Q: What does PBEsol give for cubic Ag₃SO₄F (P-43m) ((001)-plane biaxial strain: -2.4%)?
A: The harmonic average of the effective mass of holes over crystal directions is 1.344 m_0, the energy relative to the unstrained structure is 1.735 meV/atom and the average in-plane stress (tensile positive) is -0.894 GPa.

Task: estimate the r2SCAN+SOC result for Ca5In4Al (P4/mmm).
Answer: E_f -0.50 eV atom⁻¹

Task: estimate the v2-sregTM result for cubic Mn₄MoTi (F-43m) (+1.6% (001) biaxial strain, out-of-plane dimension fixed) (remark: doubtful: the average over energy may be far from the value at the Fermi level itself, and can even change the other way).
Answer: near-Fermi-level density of states (DOS, window half-width ≈ 0.2 eV) 1.576 states/eV per atom

Task: estimate the PBEsol+SOC result for L12 Ni3Sn (Pm-3m) (remark: doubtful: the average over energy may be far from the value at the Fermi level itself, and can even change the other way).
Answer: near-Fermi-level density of states (DOS, window half-width ≈ 0.2 eV) 0.703 states/eV per atom

Task: estimate the r2SCAN result for orthorhombic Co₂TiTa (Pmmm) (Pmmm ordered phase).
Answer: R at 589 nm 48.11 %, real refractive index (589 nm) 4.164, Im(ñ) at 589 nm 2.330, real refractive index (193 nm) 1.248 and Im(ñ) at 193 nm 2.556

Q: What does r2SCAN give for D022 TaPd3 (I4/mmm) (+1% biaxial strain in the (110) plane)?
A: The volume is 15.4 Å³/atom.
Measurements on unstrained TaPd3 (I4/mmm) find a volume of 15.01 Å³/atom (diffraction).

Task: estimate the HSE06 result for Ca2H3Br (P-3m1).
Answer: volume 15.2 Å³/atom

Q: What does PBEsol give for hexagonal Nb₃V₃Ge₂Si (P-62m) (spin-unpolarized)?
A: The near-Fermi-level density of states (DOS, window half-width ≈ 0.4 eV) is 1.007 states/eV per atom and the energy relative to the solution obtained from ferromagnetic initial spins is 13.33 meV per V atom.